CrRu3 (space group Pm-3m, cubic) (uniaxial [001] strain of +2.4%) was studied in GW (G₀W₀@PBE), where its near-Fermi-level density of states (DOS, window half-width ≈ 0.2 eV) equals 0.927 states/eV per atom and its Fermi velocity averaged over the Fermi surface equals 4.248 10⁵ m/s. Within PET-OMat-S (machine-learned potential), Cd4SnS2Se3 (space group R-3m, rhombohedral) is found to have a bulk modulus B0 of 60 GPa. GeSSe (space group P63mc, hexagonal) was studied in rev-vdW-DF2, where its enthalpy of formation equals -0.21 eV/atom. Within r²SCAN, Pt2FeNi (space group Imm2, orthorhombic) (remark: doubtful: it includes the strain energy of another functional's geometry) is found to have an enthalpy of formation of -0.16 eV/atom. MnFe6Co (space group P4/mmm, tetragonal) was studied in SevenNet-l3i5 (machine-learned potential) (remark: without LO-TO splitting), where its highest-frequency Γ mode without LO–TO splitting equals 268 cm^-1. Within HSE06+D3, InSbS3 (space group Cmc21, orthorhombic) (keeping the InSbSe3 lattice) is found to have an average nearest-neighbor distance ⟨dNN⟩ of 2.619 Å and a mean radius of the first coordination shell around the sulfur site of 2.774 Å. As measured, CoB (Pnma) has a volume of 7.86 Å³/atom (diffraction). Within HISS, CoB (space group I41/amd, tetragonal) is found to have a mean atomic volume of 7.4 Å^3/atom. SnPb4CGe4 (space group I-4m2, tetragonal) was studied in WC, where its near-Fermi-level density of states (DOS, window half-width ≈ 0.2 eV) equals 0.210 states/eV per atom. Within r²SCAN, Cs3RbSe2 (space group P-4m2) is found to have a reciprocal of the direction-averaged inverse hole effective mass of 2.145 m0. Pd2AuTl (space group Pm-3m, cubic) was studied in WC (remark: doubtful: it includes the strain energy of another functional's geometry), where its ΔE relative to the Fm-3m configuration equals 38.64 meV/atom. CoCu3 (space group P4/nmm) was studied in LDA, where its net spin moment equals 0.35 μB/atom. Within LDA, CuZnAs (space group P63mc) (-4.5% biaxial strain in the (11-20) plane, other dimensions held) is found to have a calculated band gap Eg of 0.00 eV.